tetragonal BiOI | PBE+D3(BJ) | mean atomic volume 24 A^3/atom [observed: volume = 24.34 Å³/atom (295 K, diffraction)]
alpha-Ta$_2$C, (0001)-plane biaxial strain: +1% | MS2 | mean atomic volume 14 A^3/atom [observed: unstrained Ta2C (P-3m1): volume = 13.77 Å³/atom (293 K, diffraction)]
trigonal Tl$_4$Au$_6$S$_5$ (P31m, No. 157) | PW91 | mean atomic volume 28 A^3/atom
ZrTiN2 (R-3m) | r2SCAN | mean atomic volume 11 A^3/atom
orthorhombic BaTiO$_3$, (001)-plane biaxial strain: +1.2% | LDA | mean atomic volume 12 A^3/atom [observed: unstrained BaTiO3 (Amm2): volume = 12.87 Å³/atom (diffraction)]
NaTl (I41/amd) | PBE | mean atomic volume 28 A^3/atom [observed: NaTl (Fd-3m): volume = 25.97 Å³/atom (diffraction)]
WMoN2 (P-6m2) | PET-OMat-S (machine-learned potential) | mean atomic volume 10 A^3/atom
orthorhombic CoB (Pnma, No. 62), (001)-plane biaxial strain: +0.8% | PET-MAD-S 1.6 (machine-learned potential) | mean atomic volume 8 A^3/atom [observed: unstrained CoB (Pnma): volume = 7.86 Å³/atom (diffraction)]
Rb2PbCl6 (Fm-3m) | BLYP | mean atomic volume 35 A^3/atom [observed: volume = 29.46 Å³/atom (diffraction)]
rock salt LiH | rev-vdW-DF2 | mean atomic volume 8 A^3/atom [observed: volume = 8.45 Å³/atom (diffraction)]
tetragonal Ba$_3$ZrTi$_2$O$_9$ (P4/mmm, No. 123) | r2SCAN | mean atomic volume 14 A^3/atom
rhombohedral Al$_2$PSb (R3m, No. 160) | PBEsol | mean atomic volume 25 A^3/atom